Crystal, Space group, Case, measured, Theory, Remark, Electron work function [eV]
(1 1 0) tetragonal SnSb surface, "P4/mmm, #123", 8.7 Å thick film, -, GGA-PBEsol, -, 3.9
rhombohedral NbSTe, "R3m, #160", "freestanding sheet, 2-layer stack", -, GGA-PBE, doubtful, 5.0
AlCu, -, "(110) slab, approximately 8 Å thick, with Ir on the outermost Al sites", -, GGA-PBE, -, 4.9
(1 0 0) orthorhombic Nb2CN surface, "Imm2, #44", 4.5 Å thick film, -, GGA-PBE, -, 3.9
Pd, -, "(10-10) slab, thickness: approx. 14 Å", -, r²SCAN, -, 5.2
La, -, "(10-10) slab, thickness: approx. 10 Å", -, GGA-PBE, -, 3.1
HfSe2, -, "Sb substituting for Se in a sheet, under -0.8% of biaxial strain in its plane, 1 in 24", -, LDA, -, 5.6
CuTe, Fm-3m, "(110) surface, 9.5 Å film", -, LDA, -, 4.9
CaSi, -, "(001) slab, approximately 10 Å thick, with Sc on the outermost Ca sites", -, r²SCAN, -, 3.7
Cu, Fm-3m, "(111) surface, 4.2 Å film", "work function = 4.95 eV (fcc, (111) face)", r2SCAN+D3(BJ), -, 4.7
(1 0 0) monoclinic MoP2 surface, "C2/m, #12", 3.7 Å thick film, -, LDA, -, 4.9
TaNbAsP, Imm2, "(010) surface, 8.5 Å film", -, GGA-PBE, -, 4.7
ZrTi5N6, C2/m, "(010) surface, 4.6 Å film", -, GGA-PBE, -, 3.4
(10-10) ε-TaN surface, "P-62m, #189", 16.5 Å thick film, "TaN (phase not stated): work function = 4.3 eV (film, approximate, gate metal)", AM05, -, 4.0
CdSe, -, "(110) slab, approximately 8 Å thick, with Te on the outermost Se sites", -, GGA-PBE, -, 4.7
InScNBi, P3m1, "(11-20) surface, 5.3 Å film", -, GGA-PBE, "doubtful: the cells may differ in a second way, such as a distortion that only some of them made, so their differences needn't come from the stated change", 3.4